DFT results

| Crystal | Symmetry | System | Functional | Result | experimental value |
|---|---|---|---|---|---|
| tetragonal CaCuSe2 | P4/mmm | - | GGA-PBE | density of states within about 0.2 eV of the Fermi level 0.316 states/eV per atom; mean Fermi velocity 6.747 10⁵ m/s; Drude plasma energy (mean over directions) 4.476 eV; Drude plasma energy (in the basal plane) 5.465 eV; Drude plasma energy (along c) 0.606 eV; resistivity times mean free path, ρλ (mean over directions) 20.65 10⁻¹⁶ Ω m² | - |
| hexagonal TaTi2N3 | P-6m2 | - | GGA-PBE | density of states within about 0.2 eV of the Fermi level 0.583 states/eV per atom; spin polarisation near the Fermi level -0.68 %; largest spin moment on one atom 0.426 μB; Drude plasma energy (mean over directions) 3.182 eV; Drude plasma energy (in the basal plane) 3.477 eV; Drude plasma energy (along c) 2.488 eV | - |
| tetragonal RbLiAu2 | P4/mmm | at 2 GPa | PBEsol+D3(BJ) | density of states within about 0.2 eV of the Fermi level 0.224 states/eV per atom | - |
| monoclinic CoPtNi2Si4 | Pm | - | DFT-LDA | density of states within about 0.2 eV of the Fermi level 0.268 states/eV per atom | - |
| Nb2MoWS8 | - | two-dimensional structure, -0.5% biaxial strain in its plane | GFN1-xTB (tight binding) | density of states within about 0.2 eV of the Fermi level 0.733 states/eV per atom; energy relative to the unstrained cell 0.382 meV/atom; mean in-plane stress, positive in tension -0.497 N/m | - |
| TaCo2Al | P4/mmm | - | r²SCAN | density of states within about 0.2 eV of the Fermi level 0.651 states/eV per atom; mean Fermi velocity 4.088 10⁵ m/s | - |
| monoclinic PdNi3Si4 | Pm | -1.2% uniaxial strain along [001] | GGA-PBE | density of states within about 0.2 eV of the Fermi level 0.251 states/eV per atom | - |
| Cu3Al4 | C2/m | - | GGA-PBEsol | density of states within about 0.2 eV of the Fermi level 0.353 states/eV per atom | - |
| monoclinic Sn4Ge3 | C2/m | - | LDA (VWN) | density of states within about 0.2 eV of the Fermi level 0.477 states/eV per atom | - |
| CsCl-type MgY | - | - | r²SCAN | density of states within about 0.2 eV of the Fermi level 1.135 states/eV per atom; mean Fermi velocity 3.455 10⁵ m/s | - |
| B2 CoAl | Pm-3m | - | PW91 | density of states within about 0.2 eV of the Fermi level 0.429 states/eV per atom; mean Fermi velocity 2.809 10⁵ m/s | - |
| Pd2GeIn | C222 | - | PBEsol+SOC | density of states within about 0.2 eV of the Fermi level 0.499 states/eV per atom; mean Fermi velocity 5.599 10⁵ m/s | - |
| hexagonal Co3NiCu3Zn | P-6m2 | at 2 GPa | RPBE | density of states within about 0.2 eV of the Fermi level 0.796 states/eV per atom; spin polarisation near the Fermi level -53.97 %; largest spin moment on one atom 1.527 μB | - |
| orthorhombic YV2CoH6 | Amm2 | - | DFT-LDA | density of states within about 0.2 eV of the Fermi level 0.500 states/eV per atom; spin polarisation near the Fermi level -6.49 %; largest spin moment on one atom 0.365 μB | - |
| trigonal TaSn2Se6 | P-3m1 | on the lattice of VSn2Se6 | rev-vdW-DF2 | density of states within about 0.2 eV of the Fermi level 0.269 states/eV per atom | - |
| L10 FePd | P4/mmm | - | revPBE | density of states within about 0.2 eV of the Fermi level 0.679 states/eV per atom; mean Fermi velocity 4.726 10⁵ m/s; spin polarisation near the Fermi level -61.05 %; largest spin moment on one atom 3.034 μB | ordered moment = 3.01 μB (for Fe, extrapolated from room temperature to 0 K, by neutron diffraction) |